In3Ga3Sb2As2P2 (Cm, #8)
functional: DFT-r2SCAN
mean distance from P to its 4 nearest neighbours: 2.504 Å
mean distance from As to its 4 nearest neighbours: 2.542 Å

ScPdF6 (P-1, #2)
functional: DFT-r2SCAN
remark: doubtful
lattice constant b: 5.121 Å

InGa5As3Sb3 (P3m1, #156), +2.4% biaxial strain in the (0001) plane, other dimensions held
functional: DFT-r2SCAN
lowest optical phonon at the zone centre (negative if imaginary): 32.24 cm⁻¹

In2Ga2AsP2Sb (P2, #3)
functional: r2SCAN+rVV10
remark: doubtful: it includes the strain energy of another functional's geometry
energy of mixing from In2Ga2P3Sb and In2Ga2As3Sb in the Cmm2 structure: 2.602 meV/atom

ScAgSeTe (R-3m, #166)
functional: DFT-r2SCAN
calculated smallest direct gap: 1.486 eV

MgHgSn2AsP3 (P1, #1)
functional: MACE-MPA-0 (machine-learned potential)
transverse speed of sound in a polycrystal: 1.886 km/s
elastic Debye temperature: 212.8 K

MgCd2Zn2Te5 (R3m, #160)
functional: DFT-r2SCAN
calculated smallest direct gap: 1.297 eV

AgCuZnGeTe4 (I-4), -1.5% biaxial strain in the (001) plane
functional: DFT-PBEsol
density of states within about 0.2 eV of the Fermi level: 0.118 states/eV per atom
energy relative to the unstrained cell: 2.164 meV/atom
mean in-plane stress, positive in tension: -0.848 GPa

PbSeS (Pmn2_1, #31)
functional: DFT-r2SCAN
remark: doubtful: the cell and its end members may not have kept one structure
energy of mixing from PbSe2 and PbS2 in the Pnnm structure: 9.325 meV/atom

Ti2Pt3 (C2/m)
functional: rev-vdW-DF2
remark: doubtful: it includes the strain energy of another functional's geometry
energy of formation: -0.9 eV/atom

TiSeTe (P3m1, #156)
functional: PBEsol+DMFT
calculated band gap: 0.0 eV

Sn2Pb3GeTe6 (P1)
functional: DFT-HSE06
calculated band gap: 0.9 eV

ThSe2Cl2 (C2/m, #12)
functional: MACE-MPA-0+D3(BJ) (machine-learned potential)
remark: without LO-TO splitting
top optical phonon: 249 cm-1

ordered Hf0.5Zr1.5Pd (P4mm, #99), at 4 GPa
functional: DFT-r2SCAN
density of states within about 0.2 eV of the Fermi level: 0.625 states/eV per atom

Rb2TeF4Br2 (I4/mmm, #139)
functional: SevenNet-l3i5 (machine-learned potential)
bulk modulus: 13 GPa

CsGeSe3 (P-1, #2)
functional: DFT-PBEsol
static permittivity: 12

NbNi3Si4 (R3, #146)
functional: MACE-MPA-0 (machine-learned potential)
elastic constant C44: 54.27 GPa
Poisson's ratio (Hill average): 0.366
longitudinal speed of sound in a polycrystal: 6.064 km/s
transverse speed of sound in a polycrystal: 2.791 km/s
elastic Debye temperature: 401.6 K

Cs2SiP2 (Ibam, #72)
functional: DD-r2SCANH+SOC
calculated smallest direct gap: 2.933 eV

MgHg3S2Te2 (Pm), +0.8% biaxial strain in the (001) plane
functional: DFT-r2SCAN
lattice constant a: 7.247 Å
lattice constant b: 4.442 Å
lattice constant c: 7.476 Å
density: 6.522 g/cm³
mean distance to the nearest neighbour: 2.582 Å
shortest distance from Mg to its first shell of neighbours: 2.426 Å

SrSnP (P2_1/m, #11)
functional: DFT-PBEsol
calculated band gap: 0.0 eV
observed: SrSnP (P4/nmm): band gap 0 eV (a metal, no gap)

TaCo3 (I4/mmm, #139)
functional: EAM (force field)
remark: without LO-TO splitting
top optical phonon: 281 cm-1

SrCaHf3O8 (Cm, #8)
functional: DFT-r2SCAN
mean electron mass: 1.10 m_e

AlPt (P4/mmm, #123)
functional: optB86b-vdW
volume: 15 Å³/atom

Cs2PbCl2At2 (I4/mmm, #139), +1% uniaxial strain along [110]
functional: MS2
calculated smallest direct gap: 2.400 eV